First-principles data

- cubic CaSiO3 perovskite in Pm-3m: r²SCANh calculated lowest direct band-gap energy E_dir 6.941 eV
- orthorhombic ordered Sn0.25Ge0.75Se0.75Te0.25 in Amm2, no. 38, (100) in-plane biaxial strain of +2%: TASK calculated lowest direct band-gap energy E_dir 0.843 eV
- CuInTe2 in I-42d: DFT-LDA (remark: doubtful: the gap is so narrow that the bands may be crossed or inverted) calculated lowest direct band-gap energy E_dir 0.130 eV; vs experiment: band gap 0.97 eV (chalcopyrite, single crystal, 1.1e+17 carriers per cm³, 300 K, n-type, annealed in In, optical absorption)
- orthorhombic SrLaCuS3 in Cmcm, no. 63, uniaxially strained by +0.8% along [010]: GGA-PBEsol calculated lowest direct band-gap energy E_dir 1.515 eV; vs experiment: unstrained SrLaCuS3 (alloy, Pnma): band gap 1.86 eV (diffuse reflectance)
- Ba2CeSnO6 in Fm-3m: MGGAC calculated lowest direct band-gap energy E_dir 2.755 eV
- hexagonal La3CuZrS7 in P6_3, no. 173: vdW-DF-C09 calculated lowest direct band-gap energy E_dir 2.005 eV
- rhombohedral MgB2GeO6 in R-3, no. 148, at 4 gigapascals: r2SCAN meta-GGA calculated lowest direct band-gap energy E_dir 5.692 eV
- monoclinic Cs2PbCl4 in C2/m, no. 12: PBE0 calculated lowest direct band-gap energy E_dir 5.200 eV
- Cs2NaScCl6 double perovskite in Fm-3m, -1% biaxial strain in the (001) plane: rSCAN calculated lowest direct band-gap energy E_dir 4.380 eV
- trigonal BeCd5Te6 in P3m1, no. 156: GGA-PBEsol calculated lowest direct band-gap energy E_dir 0.873 eV
- BaAu2SiSe4 in I222: HSE06 hybrid DFT calculated lowest direct band-gap energy E_dir 1.942 eV, directionally averaged hole effective mass (harmonic mean) 0.454 m_e
- trigonal RbCuGeF6 in P312, no. 149: PBE0 calculated lowest direct band-gap energy E_dir 3.855 eV
- LiGe2P3 in Imm2: HSE06 hybrid DFT calculated lowest direct band-gap energy E_dir 1.070 eV, directionally averaged hole effective mass (harmonic mean) 0.623 m_e, GH 35.78 GPa, E_VRH 89.78 GPa, νH 0.255, longitudinal wave velocity of the polycrystalline aggregate 5.702 km s⁻¹
- CO2 in Pnma: B3LYP calculated lowest direct band-gap energy E_dir 8.619 eV
- BaLi4As2 in R-3m: HSE06 hybrid DFT calculated lowest direct band-gap energy E_dir 1.822 eV, directionally averaged hole effective mass (harmonic mean) 0.400 m_e
- rhombohedral ordered Al0.4Ga0.6P0.8As0.2 in R3m, no. 160: HSE06 hybrid DFT calculated lowest direct band-gap energy E_dir 2.466 eV
- orthorhombic MgSiO3 in Pbca, no. 61, sheared by +4.5% between the [010] and [001] axes: HSE06 hybrid DFT calculated lowest direct band-gap energy E_dir 6.680 eV; vs experiment: unstrained MgSiO3 (enstatite, Pbca): band gap 8.8 eV (300 K, normal-incidence specular reflectance)
- RhSnTe in P21/c, -1.5% biaxial strain in the (010) plane: OFR2 (remark: doubtful: the gap is so narrow that the bands may be crossed or inverted) calculated lowest direct band-gap energy E_dir 0.433 eV
- monoclinic C6H8Cl2N2Ni in P2/c, no. 13: r²SCAN+rVV10 calculated lowest direct band-gap energy E_dir 1.168 eV
- monoclinic Tl2H4AsPO8 in C2, no. 5, same cell size and shape as Cs2H4AsPO8: GGA-PBEsol calculated lowest direct band-gap energy E_dir 4.301 eV
- monoclinic CaSb4 in P2_1/c, no. 14: GGA-PBEsol calculated lowest direct band-gap energy E_dir 0.211 eV
- tetragonal ZnPb4SSe4 in I4/m, no. 87: GGA-PBEsol calculated lowest direct band-gap energy E_dir 0.782 eV
- monoclinic C6H9AlF3NO in P2_1/c, no. 14: HSE06+D3(BJ) calculated lowest direct band-gap energy E_dir 4.884 eV
- Zn6Hg2S6TeSe in Imm2: GGA-PBEsol calculated lowest direct band-gap energy E_dir 0.596 eV